Within PET-OMat-S (machine-learned potential), Zr3TiSiAl3 (Pm) is found to have a shear modulus (Hill average) of 43.81 GPa and a Young's modulus (Hill average) of 115.8 GPa.
When SrTiO3 (Pm-3m) is measured, the shear modulus is 117 GPa (perovskite, isotropic aggregate value), the Young's modulus is 285 GPa, the C11 is 318.1 GPa (single crystal, 293 K, ultrasonic), the C12 is 102.5 GPa (single crystal, 293 K, ultrasonic) and the C44 is 123.6 GPa (single crystal, 293 K, ultrasonic). cubic SrTiO3 (Pm-3m) (input space group Pmmm, No. 47) was studied in MACE-MPA-0 (machine-learned potential), where its shear modulus (Hill average) equals 108.3 GPa, its Young's modulus (Hill average) equals 269.0 GPa, its elastic constant C11 equals 313.9 GPa, its elastic constant C12 equals 103.9 GPa, its elastic constant C44 equals 110.5 GPa and its energy relative to the Pm-3m structure equals 0.00 meV/atom.
As measured, PbTiO3 (Pm-3m) has a C11 of 234 GPa (cubic paraelectric, 783 K) and a C44 of 62 GPa (cubic paraelectric, 783 K). As measured, PbTiO3 (P4mm) has a Young's modulus of 81 GPa (298 K). Within GGA-PBE, cubic PbTiO3 (Pm-3m) is found to have a shear modulus (Hill average) of 91.01 GPa, a Young's modulus (Hill average) of 232.5 GPa, an elastic constant C11 of 285.4 GPa, an elastic constant C12 of 118.2 GPa and an elastic constant C44 of 96.35 GPa.
Ru4CSi3 (R3) was studied in GGA-PBEsol, where its shear modulus (Hill average) equals 104.8 GPa, its Young's modulus (Hill average) equals 272.6 GPa, its elastic constant C11 equals 390.6 GPa, its elastic constant C12 equals 149.1 GPa, its elastic constant C13 equals 139.8 GPa and its elastic constant C33 equals 411.1 GPa.
Within r²SCAN, TaPbS2 (P63/mmc) is found to have a shear modulus (Hill average) of 29.29 GPa, a Young's modulus (Hill average) of 78.14 GPa, an elastic constant C11 of 168.6 GPa, an elastic constant C12 of 56.41 GPa, an elastic constant C13 of 19.44 GPa and an elastic constant C33 of 179.8 GPa.
Experimentally, unstrained ZrC (B1, Fm-3m) has a Young's modulus of 400 GPa. Experimentally, unstrained ZrC (cubic, Fm-3m) has a shear modulus of 170 GPa (polycrystal, 293 K). Experimentally, unstrained ZrC (face-centred cubic, Fm-3m) has a Poisson's ratio of 0.2. Within PET-OMAD-S (machine-learned potential), ZrC (Fm-3m) (lattice fixed to that of TaC) is found to have a shear modulus (Hill average) of 208.6 GPa, a Young's modulus (Hill average) of 536.1 GPa, an elastic constant C11 of 895.5 GPa, an elastic constant C12 of 175.9 GPa, an elastic constant C44 of 142.4 GPa and a Poisson's ratio (Hill average) of 0.285.
Within PET-MAD-S 1.6 (machine-learned potential), Zr4S5TeSe2 (Cm) is found to have a shear modulus (Hill average) of 26.65 GPa and a Young's modulus (Hill average) of 65.78 GPa.
Within GGA-PBE, MnZnS2 (Cm) is found to have a shear modulus (Hill average) of 23.83 GPa, a Young's modulus (Hill average) of 63.40 GPa, a largest spin moment on one atom of 3.894 μB, a Poisson's ratio (Hill average) of 0.330, a longitudinal speed of sound in a polycrystal of 5.026 km/s and a transverse speed of sound in a polycrystal of 2.531 km/s.